crystal  space group  system  functional  remark  formation energy per atom [eV per atom]  measured
tetragonal yttrium oxide chloride  P4/nmm, no. 129  -  GGA-PBE  doubtful: it includes the strain energy of another functional's geometry  -3.06  formation enthalpy -1005 kJ/mol (powder, 298 K, solution calorimetry in 4 N HCl)
rhombohedral InGaO3  R3c, no. 161  -  GGA-PBEsol  -  -1.79  -
cubic BaTaO3  Pm-3m, no. 221  -  LDA  doubtful: it includes the strain energy of another functional's geometry  -3.30  -
InGaS2  -  sheet  r²SCAN  doubtful: it includes the strain energy of another functional's geometry  -0.70  -
CdHg2Zn3Se6  Cm  -  r²SCAN  -  -0.60  -
cadmium dichloride  -  sheet  rev-vdW-DF2  -  -1.18  -
PdAuCu2Sn4  P2/m  1 + 1 superlattice  PET-MAD-S 1.6 (machine-learned potential)  -  -0.12  -
orthorhombic AgAuO  Cmme, no. 67  -  SevenNet-l3i5 (machine-learned potential)  doubtful: it relaxed to a cell whose proportions differ from the given one's by over 8%  -0.06  -
K4BrClI2  P21/m  2 + 2 superlattice  PET-OMAD-S+D3(BJ) (machine-learned potential)  -  -1.89  -
tetragonal Sr6SnGeO2  P4/mmm, no. 123  1 + 1 superlattice  PBE+D3  -  -1.50  -
Cd2TeSe  P3m1  -  LAK  doubtful: it includes the strain energy of another functional's geometry  -0.67  -
trigonal TaNbCN  P3m1, no. 156  1 + 1 superlattice  PET-MAD-S 1.6 (machine-learned potential)  -  -0.91  -
orthorhombic Ta2Nb2C2TeS  Pmn21, no. 31  2 + 2 superlattice  PET-OMAD-S (machine-learned potential)  -  -0.33  -
orthorhombic Ti2NbVSi3Pd  Pmm2, no. 25  1 + 1 superlattice  optB86b-vdW  doubtful: it includes the strain energy of another functional's geometry  -0.47  -
BiSbSe3  -  sheet  PET-OMat-S+D3(BJ) (machine-learned potential)  -  -0.27  -
Ti2Te2P  -  sheet  r2SCAN+D3(BJ)  -  -0.99  -
hexagonal lanthanum digermanide  P6/mmm, no. 191  -  LDA  -  -0.70  -
rhombohedral MnFePtNi  R3m, no. 160  -  LAK  not the ground state; doubtful: it includes the strain energy of another functional's geometry  -0.07  -
orthorhombic BaSrO4  Pmmn, no. 59  2 + 2 superlattice  r²SCAN  -  -2.08  -
CdZnO2  Pmc21  -  GGA-PBE  doubtful: it includes the strain energy of another functional's geometry  -1.15  -
half-Heusler TiPtGe  -  -  LDA  -  -0.91  -
moly disulfide  -  sheet  vdW-DF-cx  -  -1.07  -
monoclinic Ga2AlBN2As2  Pc, no. 7  2 + 2 superlattice  GGA-PBEsol  -  -0.24  -
vanadium(IV) telluride  -  sheet  PBE+D3(BJ)  -  -0.16  -
tetragonal EuIn2Ge2  P4mm, no. 99  -  PET-OMat-S (machine-learned potential)  -  -0.18  -
orthorhombic FeNiB2  Amm2, no. 38  -  SevenNet-l3i5 (machine-learned potential)  -  -0.29  -
monoclinic Ni4Si3Ge  Pm, no. 6  -  GGA-PBEsol  doubtful: it includes the strain energy of another functional's geometry  -0.52  -
monoclinic Nb2AsP  Cm, no. 8  -  LDA  doubtful: it includes the strain energy of another functional's geometry  -0.92  -
trigonal ZnCdSeTe  P3m1, no. 156  3 + 3 superlattice  PBE+D3(BJ)  doubtful: it includes the strain energy of another functional's geometry  -0.52  -
Na2TaNbO6  R3  -  GGA-PBEsol  doubtful: it includes the strain energy of another functional's geometry  -2.60  -
orthorhombic HfTiGe2  Amm2, no. 38  -  GGA-PBEsol  -  -0.53  -
Al2VSbO8  P3m1  1 + 1 superlattice  optB88-vdW  -  -2.23  -